DFT results

Crystal, Space group, Case, lab value, Method, Remark, Volume [Å³/atom]
Zn7Cu, Fmmm, -, -, r2SCAN+rVV10, -, 14
C2H8N2, "P21/c, no. 14", -, "volume = 6.74 Å³/atom (296 K, diffraction)", HSE06+D3, -, 7
Ga3Al5Sb7As, R3m, -, -, r2SCAN, -, 28
AlNdSi2, "P-3m1, no. 164", -, -, MACE-MPA-0 (machine-learned potential), -, 21
Cr2TaWN4, P3m1, -, -, PBEsol, -, 11
C3H5ClN2S, "P21/c, no. 14", -, -, r2SCAN+rVV10, -, 12
NiAs-type palladium monotelluride, -, -, volume = 21.17 Å³/atom (diffraction), r2SCAN, -, 22
Sn6Se5S, P-62m, -, -, MACE-MPA-0 (machine-learned potential), -, 28
SnFe3S2, "P63/mmc, no. 194", -, -, rVV10, -, 18
AuY, "Cmcm, no. 63", -, AuY (Pm-3m): volume = 22.54 Å³/atom (diffraction), r2SCAN, -, 24
NbZr3Sb2As2, "P-6m2, no. 187", -, -, SevenNet-0 (machine-learned potential), -, 22
Al3AgMn2, "P4/mmm, no. 123", -1.5% strain applied along the [001] axis, -, PBEsol, -, 14
Sc5AsSe4, Immm, -, -, MACE-MPA-0 (machine-learned potential), -, 20
ZnO2, Pa-3, -1.5% uniaxial strain along [111], -, PET-MAD-S 1.6+D3(BJ) (machine-learned potential), -, 10
BiIn3Pd2, "Fmm2, no. 42", -, -, r2SCAN, -, 21
SnGa4Zn3Sr2, "P-4m2, no. 115", -, -, PBEsol, -, 21
SiO2 (silica), "P6322, no. 182", -2.4% strain applied along the [0001] axis, unstrained SiO2 (P3221): volume = 12.57 Å³/atom (diffraction), r2SCAN+D4, -, 15
SnPbSr2O, "P4/mmm, no. 123", -, -, MACE-MPA-0+D3(BJ) (machine-learned potential), -, 25
Ti4Mn3Pd, P4/mmm, -0.8% uniaxial strain along [110], -, r2SCAN, doubtful, 14
ordered Sn0.25Ge0.5Si0.25O2, "P-4, no. 81", -, -, PBEsol, -, 17
V3Nb5, P4/mmm, -, -, PET-OMat-S (machine-learned potential), -, 17
CuLu2O4, "I4/mmm, no. 139", -, -, PBEsol, -, 12
ordered Cd0.4Mg0.6S0.6Se0.4, "Imm2, no. 44", -0.8% (010) biaxial strain, -, r2SCAN, -, 25
Ga2ZnMg6, "P-62m, no. 189", -, -, MS1, -, 20
TiCsI3, "P63/mmc, no. 194", -, -, PBEsol, -, 37
TaOsAgO6, P312, -2% biaxial strain in the (0001) plane, -, PET-OMat-S (machine-learned potential), -, 13
rhombohedral CuLaO3, -, +1% (0001) biaxial strain, unstrained CuLaO3 (R-3c): volume = 11.54 Å³/atom (diffraction), vdW-DF-cx, -, 12
Nb3Ru, Pm-3n, -, -, PET-OMAD-S (machine-learned potential), -, 17
ZnMnZr2, "P4/mmm, no. 123", pressure: 5 GPa, -, PBEsol, -, 16
RuPd2NiSi4, Pm, +0.5% uniaxial strain along [010], -, PET-MAD-S 1.6 (machine-learned potential), -, 14
C7H8Se, "P21, no. 4", pressure: 0.5 GPa, -, HSE06+D3(BJ), -, 10
TiFe4Ir, F-43m, spins parallel, -, PBEsol, -, 12